Computed values

NiPt$_{7}$Ge$_{4}$ in C2/m was studied in HSE06 hybrid DFT, where its calculated band-gap energy equals 0.00 eV.
Within r2SCAN meta-GGA, In4BPAs4 in Imm2 is found to have a crystal density of 5.397 g/cm3, a mean nearest-neighbour distance of 2.493 Å, a cell parameter a of 4.046 Å, a b-axis lattice constant of 4.067 Å, a unit-cell parameter c of 29.94 Å and a mean distance d$_{avg}$ of the 4 nearest atoms from the In site of 2.593 Å.
Within PET-OMat-S (machine-learned potential), C11b AlCr$_{2}$ in I4/mmm is found to have an atomic volume of 12.8 Å³ per atom.
SiO$_{2}$ in Fd$\bar{3}$m (+3% uniaxial strain along [111]) was studied in DFT (PBEsol), where its strain-induced change in total energy equals 9.493 meV per atom and its uniaxial tensile stress (negative in compression) equals 6.152 GPa.
Within mBJ, CuAlF4 in P-43m (at 2 GPa) is found to have a conduction-band effective mass of 0.65 mₑ.
Mg2VO3 in Immm (-2% uniaxial strain along [010]) was studied in r2SCAN meta-GGA, where its atomic volume equals 9.4 Å³ per atom.
Within HSE06+D3(BJ), W$_{2}$NbS$_{3}$Se$_{3}$ in P3m1 is found to have a calculated band-gap energy of 0.00 eV.
SnSr$_{2}$O$_{4}$ in P2$_{1}$/c (+1.6% uniaxial strain along [010]) was studied in DFT (PBEsol) (remark: doubtful), where its harmonic mean of the directional hole effective masses equals 3.377 mₑ.
Within r2SCAN+D4, C13H12N2O2 in P-1 (+0.8% biaxial strain in the (001) plane) is found to have an atomic volume of 9.4 Å³ per atom. Measurements on unstrained C13H12N2O2 (P-1) find a volume of 10.06 Å³/atom (298 K, diffraction).
Within LAK, NaNbO2 in P-6m2 is found to have a harmonic mean of the directional hole effective masses of 0.784 mₑ.
Within HSE06+D3(BJ), Sc$_{2}$Si$_{4}$O$_{11}$ in P$\bar{1}$ (+1.6% uniaxial strain along [100]) is found to have a calculated E$_{g}$^dir of 6.027 eV.
Within PET-OMat-S (machine-learned potential), Zn$_{5}$SnS$_{3}$TeSe$_{2}$ in Cm is found to have a formation energy per atom of -0.55 eV atom⁻¹.
CoFe$_{4}$Si$_{2}$ in R$\bar{3}$m was studied in DFT (PBEsol), where its density of states N(E) averaged over approximately E$_{F}$ ± 0.2 eV equals 0.492 states/eV per atom, its spin polarisation of the electronic states near the Fermi level equals 5.35 % and its highest spin moment of any atom equals 2.243 Bohr magnetons.
ordered Sn$_{0.5}$Si$_{4.5}$C in P3m1 was studied in rev-vdW-DF2, where its atomic volume equals 19.0 Å³ per atom.
K$_{2}$Na$_{4}$I$_{5}$Cl in C2/m (+2.4% shear strain between [010] and [001]) was studied in DSH (remark: doubtful: the differences between the cells may be largely numerical noise or rounding), where its calculated band-gap energy equals 5.89 eV.
Within r2SCAN+rVV10, Ga$_{2}$Mn$_{2}$S$_{5}$ in P6$_{3}$/mmc (on the lattice of Co2Ga2S5) is found to have a total magnetic moment per atom of 1.10 μB per atom.
Within vdW-DF-cx, ordered Mg$_{0.25}$Zn$_{0.75}$Se in P3m1 is found to have a conduction-band effective mass of 0.11 mₑ.
Within HSE06 hybrid DFT, ordered PbS$_{0.2}$Te$_{0.8}$ in R$\bar{3}$m (+0.75% biaxial strain in the (11-20) plane) is found to have a calculated band-gap energy of 1.02 eV.
Pt$_{2}$RuW$_{2}$Si$_{4}$ in P3m1 was studied in r2SCAN meta-GGA, where its atomic volume equals 16.5 Å³ per atom.
MgTiCl6 in P3 was studied in r2SCAN meta-GGA, where its conduction-band effective mass equals 3.72 mₑ.
Al$_{5}$Co in P4/mmm was studied in PET-OMat-S (machine-learned potential), where its formation energy per atom equals -0.19 eV atom⁻¹.
Within vdW-DF-cx, B2 TiNi in Pm$\bar{3}$m is found to have an atomic volume of 13.1 Å³ per atom. Measurements on TiNi (P21/m) find a volume of 13.69 Å³/atom (diffraction).
ZnTe in P6$_{4}$22 (-2.4% biaxial strain in the (11-20) plane) was studied in QSGW, where its calculated E$_{g}$^dir equals 1.702 eV. Experimentally, unstrained ZnTe (F-43m) has a band gap of 2.26 eV (bulk).
A15 PtV$_{3}$ (+1% biaxial strain in the (001) plane) was studied in DFT (PBEsol), where its atomic volume equals 13.6 Å³ per atom. Experiment gives unstrained PtV3 (Pm-3n) a volume of 13.95 Å³/atom (diffraction).